GaZnNi4Hf2 in P-3m1, -0.8% [1-100] uniaxial strain / DFT-PBEsol / near-Fermi-level density of states (DOS, window half-width ≈ 0.2 eV) 0.634 states/eV per atom / E_strain 0.497 meV atom⁻¹ / σ_uniaxial (tensile > 0) -1.350 GPa
Ba2RhPdSn4 in Amm2, -1.5% biaxial strain in the (100) plane / DFT-PBEsol (remark: doubtful: the k-mesh, or the interpolation on it, may be too coarse) / near-Fermi-level density of states (DOS, window half-width ≈ 0.2 eV) 0.437 states/eV per atom
CrP in Cmcm / r²SCAN-L / near-Fermi-level density of states (DOS, window half-width ≈ 0.2 eV) 0.926 states/eV per atom / ⟨v_F⟩ 2.420 10⁵ m/s
In4NPSb2 in R3m, (0001) plane strained biaxially by -1.5% / DFT (LDA) / near-Fermi-level density of states (DOS, window half-width ≈ 0.2 eV) 0.182 states/eV per atom / E_strain 3.846 meV atom⁻¹ / average in-plane stress (tensile positive) -1.518 GPa
Sn2Al4NiY in R-3m, fixed YNiAl4Ge2 cell / DFT-HSE06 / near-Fermi-level density of states (DOS, window half-width ≈ 0.2 eV) 0.169 states/eV per atom
AlCo7 in Fm-3m, +1.6% biaxial strain in (001), no Poisson relaxation / DFT (LDA) / near-Fermi-level density of states (DOS, window half-width ≈ 0.2 eV) 1.471 states/eV per atom / spin polarisation of the electronic states near the Fermi level -64.71 % / maximum site-projected spin moment 1.468 μ_B
Ag5Li3 in P4/mmm, at 6 GPa / DFT-PBEsol / near-Fermi-level density of states (DOS, window half-width ≈ 0.2 eV) 0.323 states/eV per atom
Ni2Pd2SbAs in P4mm / DFT-r2SCAN / near-Fermi-level density of states (DOS, window half-width ≈ 0.2 eV) 0.717 states/eV per atom
CoHf5 in Cmmm, fixed Nb5Co cell / DFT (LDA) / near-Fermi-level density of states (DOS, window half-width ≈ 0.2 eV) 0.946 states/eV per atom
SnNbTiHf in P4mm, (001) plane strained biaxially by +1.6% / TASK / near-Fermi-level density of states (DOS, window half-width ≈ 0.2 eV) 0.575 states/eV per atom / ⟨v_F⟩ 4.210 10⁵ m/s
Fe2N (diiron nitride) in P-31m / WC / near-Fermi-level density of states (DOS, window half-width ≈ 0.2 eV) 1.050 states/eV per atom / spin polarisation of the electronic states near the Fermi level -50.90 % / maximum site-projected spin moment 1.343 μ_B [lab value: Fe2N (Pbcn): ordered moment = 0.06 μB (for Fe, average moment per Fe)]
Zn2ZrHf5O2 in Amm2, at 8 GPa / rev-vdW-DF2 / near-Fermi-level density of states (DOS, window half-width ≈ 0.2 eV) 0.632 states/eV per atom